Computed values

Ni4Pt7 (#2) by r2SCAN -> net magnetic moment 0.57 μB per atom
orthorhombic zirconium molybdate by r2SCAN+rVV10 -> volume 17.9 Å³ per atom [measured: volume 17.87 Å³/atom (diffraction)]
LuCu4Al8 (I4/mmm), (101) surface by r2SCAN -> surface energy 1.26 J/m²
ullmannite-type BiIrSe by r2SCAN -> density 12.49 g/cm³, energy above competing phases -73 meV/atom, cohesive energy 4.30 eV/atom [measured: density 12.82 g/cm³ (pyrite type, 298 K, ordered, X-ray density)]
GaRhTa (#189) by r2SCAN+rVV10 -> formation energy -0.58 eV per atom
Gd6O12W (#148) by HSE06 -> static dielectric constant 25.5
AgBiS (Pnma) by HSE06 (remark: without spin-orbit coupling) -> calculated band gap 0.61 eV
molybdenum borosilicide (Mo5SiB2) (#140) by r2SCAN -> shear modulus 156 GPa, Young's modulus 395 GPa [measured: shear modulus 151 GPa (single crystal, isotropic average of single-crystal elastic constants), Young's modulus 390.3 GPa (nanoindentation)]
Al3Au8La3 (#12) by r2SCAN -> formation energy -0.79 eV per atom
Hf4Ni3Rh (#25) by r2SCAN -> net magnetic moment 0.00 μB per atom
tilasite (AsCaFMgO4), (100)-oriented surface by r2SCAN -> ionization potential 7.30 eV
Sc3GaO6 (Ia-3) by HSE06 -> volume 11.4 Å³ per atom